1. TiTa3 in Cmcm, #63: PET-OMat-S (machine-learned potential) volume 18.0 Å3/atom
2. CsRb2TcO4 in I-4, #82: DFT (r2SCAN) volume 22.4 Å3/atom
3. TiRhGa in P63/mmc: PET-OMAD-S (machine-learned potential) volume 14.3 Å3/atom
4. NiAl4 in R-3m: EAM (force field) volume 15.6 Å3/atom
5. TaCu2Al in Fm-3m, #225: DFT (PBEsol) volume 13.7 Å3/atom
6. GaAl5P5As in Cm, #8: hybrid DFT (HSE06) volume 20.9 Å3/atom
7. RbNaZn2P2 in P4mm, #99: DFT (PBEsol) volume 22.1 Å3/atom
8. GeO in Imm2, #44, at 2 GPa: optPBE-vdW volume 17.9 Å3/atom
9. Cd5OTe4 in I-4m2, #119: hybrid DFT (HSE06) volume 30.1 Å3/atom
10. ScMnFe2Co2 in Imm2, #44: hybrid DFT (HSE06) (remark: doubtful: it relaxed to a cell whose proportions differ from the given one's by over 8%) volume 14.4 Å3/atom
11. Pd3PtAg2S6 in P-3m1, at 4 GPa: PET-OMat-S (machine-learned potential) volume 17.8 Å3/atom
12. Hf2V3Co in R-3m, #166: DFT (r2SCAN) volume 15.4 Å3/atom
13. CsAgPo in P4/nmm, #129: WC volume 36.5 Å3/atom
14. Sr2PtAu in P4/mmm, #123: DFT (PBEsol) volume 25.1 Å3/atom
15. WRu3Al2 in P4/mmm, #123, -1% biaxial strain in the (100) plane: PET-OMat-S (machine-learned potential) volume 14.0 Å3/atom
16. PbSi7C8 in P-4m2, #115: DFT (PBEsol) volume 11.1 Å3/atom
17. BiBr3 in C2/m, #12, -0.5% biaxial strain in the (001) plane: r2SCAN+rVV10 volume 35.0 Å3/atom [observed: unstrained BiBr3 (C2/m): volume = 36.37 Å³/atom (diffraction)]
18. In6NP4As in R3, #146, +2% biaxial strain in the (0001) plane: GFN1-xTB (tight binding) volume 25.6 Å3/atom
19. Cd4HgSSe4 in R3m: DFT (r2SCAN) volume 28.3 Å3/atom
20. ordered Sn0.5Ge0.5O in P2_1, #4: rev-vdW-DF2 volume 16.4 Å3/atom
21. In6AsP2Sb3 in C2/m, #12: PET-MAD-S 1.6 (machine-learned potential) volume 24.7 Å3/atom
22. Al6ZrSn in Amm2: DFT (PBEsol) volume 18.0 Å3/atom
23. ZrO2 in Pbca, #61: DFT (r2SCAN) volume 13.4 Å3/atom [observed: ZrO2 (P21/c): volume = 11.73 Å³/atom (298 K, diffraction)]
24. CsLiOsO4 in I-4: r2SCAN+D3(BJ) volume 20.8 Å3/atom
25. Y3Au2In in P4/mmm, #123: SOGGA volume 23.2 Å3/atom
26. wurtzite ZnSe in P6_3mc, #186: DFT (r2SCAN) volume 22.8 Å3/atom [observed: volume = 22.39 Å³/atom (diffraction)]
27. K2Sr2AsP in P-4m2, #115: r2SCAN+D3(BJ) volume 34.2 Å3/atom
28. BaAu3Ga2 in P6/mmm, #191: BEEF-vdW volume 23.3 Å3/atom
29. Ga2AlNSb2 in Imm2, #44: DFT (PBEsol) volume 21.0 Å3/atom
30. LuC8 in P6/mmm, #191: optB86b-vdW volume 10.0 Å3/atom
31. PtAg3 in Pm-3m, #221, +1% uniaxial strain along [001]: WC volume 16.4 Å3/atom
32. Ti2SSeTe2 in P3m1, #156: r2SCAN+D3(BJ) volume 23.9 Å3/atom